First-principles data

Calculations on Cr2Ga2Se5 (P-3m1) with rVV10 yield a volume of 23.4 Å³ per atom. In experiments on K2PtI6 (P4/mnc), the volume is 37.90 Å³/atom (diffraction). With rSCAN, we obtain for K2PtI6 (potassium hexaiodoplatinate(IV)) (P4/mnc) a volume of 38.9 Å³ per atom. With PET-OMat-S (machine-learned potential), we obtain for CaNi3Si2 (P6/mmm) (+2% biaxial strain in the (10-10) plane) a volume of 14.4 Å³ per atom. Calculations on Mo2ReS4Se2 (Cm) (ε_biax = +0.75% in the (001) plane) with rev-vdW-DF2 yield a volume of 18.8 Å³ per atom.